| formula | space group | case | expt. | method | E_vac − EF [eV] |
|---|---|---|---|---|---|
| PtTe2 | P-3m1 | (10-10) surface, 10.5 Å film | PtTe2 (1T, P-3m1): work function = 4.65 eV (single crystal, (001) face, ultraviolet photoelectron spectroscopy) | DFT-PBEsol | 4.9 |